Computed values

Crystal	Space group	System	experiment	Theory	Remark	Result
PtGe	I-4m2, No. 119	-	PtGe (B31, Pnma): band gap 0 eV (a metal, no gap)	GGA-PBEsol	-	calculated band-gap energy 0.00 eV
Ti2ZnN2	P4mm, No. 99	-	-	revPBE	-	average DOS within approximately ±0.2 eV of the Fermi level 0.508 states/eV per atom
Cd3SSeTe	P3m1, No. 156	-	-	PW91	doubtful: it includes the strain energy of another functional's geometry	E_form -0.54 eV/atom
Al4P3As	R3m	+2.25% shear strain between [1-100] and [0001]	-	HSE03	-	calculated smallest direct gap 2.741 eV
Au2AgSn	P-6m2, No. 187	(0001)-plane biaxial strain: +2%	-	DFT-LDA	-	volume per atom 20.8 Å³/atom
Li2TiWO6	R3, No. 146	-	-	GGA-PBE	-	calculated band-gap energy 2.92 eV
WMoSSe3	P3m1, No. 156	-	-	HSE	-	calculated smallest direct gap 2.022 eV
ZrTiSi4	Pmmn, No. 59	-	-	TPSS	-	average DOS within approximately ±0.4 eV of the Fermi level 0.270 states/eV per atom
Sc4YN5	R-3m, No. 166	-	-	PET-OMAD-S (machine-learned potential)	-	elastic stiffness coefficient c44 155.8 GPa; Poisson's ratio νH in the Hill approximation 0.185; polycrystalline P-wave velocity 9.136 km s⁻¹; shear sound speed (polycrystalline) 5.681 km s⁻¹; θD from elastic constants 820.0 K
fluorite-type MgF2	-	-	MgF2 (P42/mnm): band gap 12.4 eV (reflectance)	GW (G0W0@PBE)	-	calculated smallest direct gap 11.16 eV
SrAgBi	P63/mmc, No. 194	-	-	PBE+D3(BJ)	doubtful: it includes the strain energy of another functional's geometry	E_form -0.59 eV/atom
AgAl3	Cmmm, No. 65	+0.8% strain applied along the [010] axis	-	EAM (force field)	-	strain energy 0.189 meV/atom; uniaxial stress (+ tensile, − compressive) 0.434 GPa